Simulation summary

According to DFT-LDA, RuCo$_3$Ni$_2$ in Amm2, No. 38 has a density of states within about 0.2 eV of the Fermi energy of 1.301 states/eV per atom, a near-E$_F$ spin polarization of -21.29 % and a largest atomic spin magnetic moment of 1.367 Bohr magnetons.
At the AM05 level, Pd7PbAs2 in I4/mmm (remark: doubtful) shows a density of states within about 0.2 eV of the Fermi energy of 0.458 states/eV per atom.
As measured, unstrained Cu2MnSnS4 (I-42m) has an ordered moment of 4.28 μB (single crystal, for Mn, 2 K, single-crystal neutron diffraction). According to GGA-PBEsol, stannite copper manganese tin sulfide (uniaxial strain ∥ [001]: -1%) has a density of states within about 0.2 eV of the Fermi energy of 0.158 states/eV per atom, a near-E$_F$ spin polarization of 26.39 %, a largest atomic spin magnetic moment of 3.982 Bohr magnetons, a total energy per atom referenced to zero strain of 0.296 meV/atom and a σ (uniaxial, tension positive) of -0.440 GPa.
At the optB88-vdW level, Nb$_2$VAu$_2$ in I4/mmm, No. 139 shows a density of states within about 0.2 eV of the Fermi energy of 0.784 states/eV per atom.
According to vdW-DF, La$_4$Sn$_2$O in I4/mmm, No. 139 (remark: doubtful: the average over energy may be far from the value at the Fermi level itself, and can even change the other way) has a density of states within about 0.2 eV of the Fermi energy of 1.230 states/eV per atom.
According to r2SCAN+rVV10, Sc2O in I41/amd has a density of states within about 0.2 eV of the Fermi energy of 0.579 states/eV per atom.
Experimentally, FePt (P4/mmm) has an ordered moment of 2.8 μB (for Fe, by neutron diffraction, on a bulk sample). At the v2-sregTM level, L10 iron platinum in P4/mmm, No. 123 shows a density of states within about 0.2 eV of the Fermi energy of 0.601 states/eV per atom, an avg. Fermi velocity v$_F$ of 5.428 10⁵ m/s, a near-E$_F$ spin polarization of -38.98 % and a largest atomic spin magnetic moment of 2.956 Bohr magnetons.
According to WC, V$_4$PbC$_2$As in P$\bar{6}$m2, No. 187 has a density of states within about 0.2 eV of the Fermi energy of 0.713 states/eV per atom.